DFT (PBEsol) gives a neutral Ru monovacancy in FeSi-type RuSi (Si-rich limit, 32-atom supercell) an E_form of 0.25 eV.
DFT (r2SCAN) gives hexagonal Zr5GaSn3 (space group P63/mcm, #193) a mass density of 7.587 g/cm³, a mean NN distance of 2.866 Å, a lattice constant a of 8.695 Å, a lattice parameter c of 5.897 Å and a mean nearest-neighbour (NN) distance of gallium for a coordination number of 8 of 2.786 Å. When it is measured, a = 8.66, c = 5.879 Å (powder, X-ray diffraction).
DFT (PBE) gives D03 Fe3Al (110) (4.1-Å-thick slab) a mean NN distance of 2.433 Å, a film thickness measured between the outermost atomic centers of 2.252 Å and a shortest interatomic contact of 2.386 Å.
DFT (PBEsol) gives a neutral Au antisite on the Sn site (next to 3 Au and 3 Cu) in hexagonal AuCuSn2 (space group P-6m2, #187) (32-atom cell, chemical potentials of the pure elements) (remark: doubtful) an E_form of 0.69 eV.
DFT (PBE) gives rhombohedral Al2O3 (11-20) (space group R-3, #148) (4.8-Å-thick slab) an EA of 3.41 eV. As measured, Al2O3 (phase not stated) has an electron affinity of 1.92 eV.
LAK predicts that a N-for-O substitution in scheelite-type SrWO4 (x_N = 6.25%) has a calculated largest spacing between adjacent energy levels near the Fermi level of 2.767 eV and a calculated ε(lowest unoccupied) − ε(highest occupied) of 1.433 eV.
DFT (r2SCAN) gives the (110) surface of zinc-blende GaP (space group F-43m) (13.6 Å film) a calculated energy gap of 1.23 eV. Experiment gives bulk GaP (zincblende, F-43m) a band gap of 2.25 eV (indirect).
DFT (PBE) gives orthorhombic Ba2InBi (110) (space group Amm2, #38) (5.4-Å-thick slab) a mean NN distance of 3.382 Å, a film thickness measured between the outermost atomic centers of 3.813 Å and a shortest interatomic contact of 3.149 Å.
DFT-LDA gives cubic Ti4C3N (space group Pm-3m, #221) a DOS near E_F (about ±0.4 eV) of 0.243 states/eV per atom.
DFT (PBEsol) predicts that delta′-NbN has a lattice constant a of 2.953 Å, a lattice parameter c of 5.494 Å, a mass density of 8.557 g/cm³, a mean NN distance of 2.189 Å and a shortest interatomic contact of 2.189 Å. In experiments on it, a = 2.968, c = 5.549 Å (δ', anti-NiAs type, 298 K). In experiments on NbN (B1 (NaCl), Fm-3m), the density is 8.43 g/cm³.
DFT (r2SCAN) predicts that rhombohedral ordered Hf0.5Ti0.5Si (space group R-3m, #166) has a mean Fermi velocity ⟨v_F⟩ of 4.571 10⁵ m/s.
rigid-ion Morse (force field) predicts that tetragonal SrTiO3 (space group P4/mbm, #127) has a volume of 12.1 Å³/atom. As measured, SrTiO3 (Pm-3m) has a volume of 11.91 Å³/atom (diffraction).
DFT-LDA gives a neutral Sb monovacancy in trigonal Ga3PAsSb (space group P3m1, #156) (cell size N_atoms = 24) a DOS near E_F (about ±0.4 eV) of 0.124 states/eV per atom.
MACE-MPA-0 (machine-learned potential) gives tetragonal Pb3STe2 (100) (space group I4/mmm, #139) (4.5-Å-thick slab) a specific surface energy of 0.12 J m-2.
SevenNet-0 (machine-learned potential) gives a sheet of V2TaNbAs4Br4 a mixing energy relative to isostructural VNbAs2Br2 and VTaAs2Br2 sheets of -6.811 meV atom⁻¹.
MACE-MPA-0 (machine-learned potential) predicts that a Cs-for-Ba substitution in cubic BaB6 (space group Pm-3m, #221) (1/4 substitution) has a substitution energy E_sub of 3.64 eV.